DFT results

| formula | space group | system | method | computed E_g [eV] | measured |
|---|---|---|---|---|---|
| C3H20Cl2N2O5Pt | P-1 | at 1.5 GPa | r2SCAN+rVV10 | 2.35 | - |
| carbon diselenide | #64 | at 6 GPa | HSE06 | 1.36 | - |
| Sc2Ti2O7 | #227 | - | mBJ | 3.55 | - |
| CsRbCu2F6 | I422 | at 4 GPa | HSE06 | 0.00 | - |
| URhAl | P-62m | +2.25% uniaxial strain along [0001], other dimensions held | HISS | 0.00 | unstrained URhAl (P-62m): band gap 0 eV (a metal, no gap) |
| MnPd8 | #139 | no spin | HSE06 | 0.00 | - |
| RaSr2Hg6As6 | #162 | - | HSE06 | 0.00 | - |
| Sn2WMoS8 | P3m1 | -0.5% uniaxial strain along [1-100] | HSE06+D3(BJ) | 0.27 | - |
| Mg2Cd5S5Se2 | #8 | - | HSE06 | 2.24 | - |
| Cs2PbF2Br4 | #12 | on the lattice of Cs2SnF2Br4 | HSE06 | 2.39 | - |
| CaAl2Te4 | #97 | - | HSE06 | 2.07 | - |
| SiC2N4 | Pn-3m | - | r2SCAN | 4.81 | - |
| C14H8Se2 | #14 | +2% biaxial strain in the (100) plane, other dimensions held | optB86b-vdW | 2.37 | - |
| Y2Pt2In | #127 | -1.5% biaxial strain in the (001) plane | HSE12s+SOC | 0.00 | - |
| SnSTe | F-43m | - | r2SCAN | 0.00 | - |
| KInI3 | #146 | - | LDA | 0.23 | - |